DFT results

Ca₆Mg₂₁Si₂ in No. 160 was studied in DFT (r2SCAN), where its volume equals 25.4 Å³/atom. AlCaLaN₄Si in No. 4 was studied in PBEsol ΔSCF, scaled to measurement, where its estimated energy of Ce³⁺'s lowest 4f-5d absorption equals 3.05 eV. HgIn2SiSe4S2 in P-4 was studied in r2SCAN+rVV10, where its volume equals 26.6 Å³/atom. Co16Al14SiB in Cm was studied in DFT (r2SCAN), where its density equals 6.38 g/cm³, its energy above competing phases equals 48 meV/atom, its cohesive energy equals 4.75 eV/atom and its states at Fermi level equals 0.26 per eV per atom. Al₂BeN₄Si in No. 82 was studied in hybrid DFT (HSE06), where its computed band gap equals 4.68 eV. Within band alignment in G0W0 (on r2SCAN's bands), Al₃LaO₆(101̄) surface in No. 15 is found to have an ionisation energy by G0W0 at the most stable face of 8.70 eV and an electron affinity by G0W0 at the most stable face of 1.81 eV. C₈Hf₂O₈YZr₁₀ in No. 166 was studied in DFT (r2SCAN), where its net magnetic moment equals 0.00 μB/atom. O₂₀PtTi₉ in No. 18 was studied in hybrid DFT (HSE06), where its computed band gap equals 2.81 eV.